PBE+rVV10L gives wurtzite InP (P63mc) an atomic volume of 26.1 Å^3/atom. In the lab, InP (F-43m) shows a volume of 25.03 Å³/atom (diffraction).
GGA-PBEsol gives La2ZnSnO6 (P4/mmm) an atomic volume of 12.9 Å^3/atom.
GGA-PBEsol predicts that NbMoN₂ (P6̄m2) (at 15 GPa) has an atomic volume of 9.8 Å^3/atom.
DFT-LDA gives In3GaP3Sb (Pm) (-0.5% uniaxial strain along [010]) an atomic volume of 25.5 Å^3/atom.
revPBE gives Ge5SiN8 (Pm) an atomic volume of 12.5 Å^3/atom.
GGA-PBE predicts that Ti4CoNiCu2 (P4mm) (+1.2% biaxial strain in the (110) plane) has an atomic volume of 14.2 Å^3/atom.
r2SCAN meta-GGA gives TiZrCN (P4/mmm) (+3% uniaxial strain along [100]) an atomic volume of 11.6 Å^3/atom.
MACE-MPA-0 (machine-learned potential) gives GaAlO3 (Cm) an atomic volume of 10.3 Å^3/atom.
MACE-MPA-0 (machine-learned potential) gives GeSi7C7Sn (P3m1) an atomic volume of 12.2 Å^3/atom.
GGA-PBE gives ScIn₂AlN₄ (Fmmm) an atomic volume of 11.6 Å^3/atom.
GGA-PBE gives Zr₂Nb₂WC₅ (R3̄m) an atomic volume of 11.7 Å^3/atom.
r2SCAN meta-GGA gives Pb₂HfZrO₆ (I4mm) (+1% biaxial strain in the (110) plane) an atomic volume of 14.6 Å^3/atom.
MS2 gives TiV₂Si₂C₅ (R3m) an atomic volume of 11.3 Å^3/atom.
vdW-DF predicts that anatase (titanium dioxide) has an atomic volume of 12.0 Å^3/atom. As measured, it has a volume of 11.35 Å³/atom (298 K, diffraction).
Tersoff (force field) predicts that Ge2Si (Imm2) (at 8 GPa) has an atomic volume of 20.0 Å^3/atom.
GFN1-xTB (tight binding) predicts that Ga₇AlN₈ (P3m1) has an atomic volume of 12.9 Å^3/atom.